Computed values

According to MS-B86bl, Co2C in No. 58 ((001) in-plane biaxial strain of -2.25%) has an average DOS within approximately ±0.2 eV of the Fermi level of 0.856 states/eV per atom, a total energy per atom referenced to zero strain of 12.90 meV/atom and an average in-plane stress (tensile positive) of -10.73 GPa.
According to GGA-PBEsol, half-Heusler LiMgN has a Poisson's ratio (Hill) of 0.177, a polycrystalline longitudinal sound velocity of 9.431 km/s, a S-wave velocity of the polycrystalline material of 5.910 km/s and a θD^el of 893.6 K.
At the r²SCAN level, Ra3Sr3S2O4 in No. 2 shows a calculated lowest direct band-gap energy E_dir of 2.769 eV.
At the HSE level, LaPd4Zn in No. 65 ((100) in-plane biaxial strain of -3%) shows a V/N of 17.7 Å^3/atom.
According to HSE, Te3SeO12 in No. 3 (remark: doubtful: it includes the strain energy of another functional's geometry) has an alloy formation enthalpy from the Pnna parent compounds TeO3 and SeO3 of 8.027 meV/atom.
According to DFT-LDA, CdZnSeTe in No. 24 has a calculated Eg of 0.44 eV.
According to GGA-PBEsol, Al4NP2As in R3m has a bulk modulus K of 92 GPa.
According to M05-2X, ScGa4N5 in No. 87 has a calculated lowest direct band-gap energy E_dir of 6.426 eV.
At the r²SCAN level, YMoGe in No. 129 shows a formation enthalpy of -0.56 eV per atom.
At the PET-OMAD-S (machine-learned potential) level, Ba2Sr2Cd4Si3Ge in I4mm shows a bulk modulus K of 41 GPa.
According to HSE, rutile SnO2 in No. 136 ((100) in-plane biaxial strain of -2.4%) (remark: without LO-TO splitting) has a highest Γ-point phonon frequency of 791 cm-1. In the lab, unstrained SnO2 (rutile (cassiterite), P42/mnm) shows a highest zone-centre phonon of 773 cm⁻¹ (Raman).
At the r²SCAN level, TiAl in No. 62 shows a crystal density of 3.872 g/cm³, a mean nearest-neighbour distance of 2.728 Å, a lattice parameter a of 5.236 Å, a cell parameter along the b axis of 4.496 Å, a cell length c of 5.454 Å and a shortest Al–X distance (X any atom) of 2.728 Å. Experiment gives TiAl (P4/mmm) a density of 3.8 g/cm³ (stoichiometric binary).
At the vdW-DF2 level, SrSnWO6 in P312 shows a bulk modulus K of 85 GPa.
According to HSEsol, Gd6TeO12 in R-3 has a bulk modulus K of 157 GPa.
According to HSE12+SOC, Ti2RuMoN4 in No. 187 (using the Ti2NbMoN4 cell parameters) has a calculated Eg of 0.00 eV.
At the SevenNet-0 (machine-learned potential) level, In5NSb4 in No. 82 (remark: without LO-TO splitting) shows a highest Γ-point phonon frequency of 346 cm-1.
According to r²SCAN+rVV10, Ni3Zn3Ge in No. 166 (remark: doubtful) has an average DOS within approximately ±0.2 eV of the Fermi level of 0.471 states/eV per atom.
At the HSE level, Ba2Al3Si in P-6m2 shows an average DOS within approximately ±0.2 eV of the Fermi level of 0.481 states/eV per atom.
At the PET-OMat-S (machine-learned potential) level, Fe2CoPtNi2 in P4mm (-0.8% biaxial strain in the (110) plane) shows a total energy per atom referenced to zero strain of 0.893 meV/atom and an average in-plane stress (tensile positive) of -1.536 GPa.
According to PET-MAD-S 1.6 (machine-learned potential), FrInS2 in No. 15 has a V/N of 36.3 Å^3/atom.
At the PET-OMAD-S (machine-learned potential) level, Au3In in Pmmn (remark: without LO-TO splitting) shows a highest Γ-point phonon frequency of 160 cm-1.
According to r²SCAN, CuCd2GaSe4 in No. 82 (-3.6% biaxial strain parallel to (110), zero out-of-plane strain) has a calculated Eg of 0.69 eV.
At the GGA-PBEsol level, BeZn3Te4 in I-42m shows a V/N of 26.3 Å^3/atom.
According to r²SCAN, In5Ga2AsSb6 in R3m has a frequency of the lowest Γ-point optical mode (negative values denote imaginary frequencies) of 22.05 cm-1.